Task: estimate the hybrid DFT (HSE06) result for Na₂GeN₂ (No. 139) (under biaxial strain of -1.5% in the (100) plane) (remark: without LO-TO splitting).
Answer: highest zone-center phonon 1013 cm-1

Task: estimate the PET-OMat-S+D3(BJ) (machine-learned potential) result for Ca₃Mg₂Cu₂As₄ (No. 164) (remark: without LO-TO splitting).
Answer: highest zone-center phonon 309 cm-1

Q: What does PET-OMAD-S (machine-learned potential) give for BeCu2Br4 (I-42m) (remark: without LO-TO splitting)?
A: The highest zone-center phonon is 477 cm-1.

Experiment gives unstrained InTaO4 (P2/c) a highest zone-centre phonon of 829 cm⁻¹ (powder, Raman scattering).
Task: estimate the DFT-PBEsol result for InTaO₄ (No. 12) (+0.75% uniaxial deformation along [010]) (remark: without LO-TO splitting).
Answer: highest zone-center phonon 896 cm-1

Task: estimate the DFT-PBEsol result for HfPdGe (No. 216) (in the TiPdGe lattice) (remark: without LO-TO splitting).
Answer: highest zone-center phonon 242 cm-1

Q: What does SOGGA give for In₃AlAs₄ (No. 160) (remark: without LO-TO splitting)?
A: The highest zone-center phonon is 352 cm-1.

Task: estimate the PET-OMat-S (machine-learned potential) result for K₂PbSnSb₂ (No. 156) (in the K₂PbSnAs₂ lattice) (remark: without LO-TO splitting).
Answer: highest zone-center phonon 182 cm-1

Task: estimate the hybrid DFT (HSE06) result for Ba₂Rh (No. 164) (remark: without LO-TO splitting).
Answer: highest zone-center phonon 104 cm-1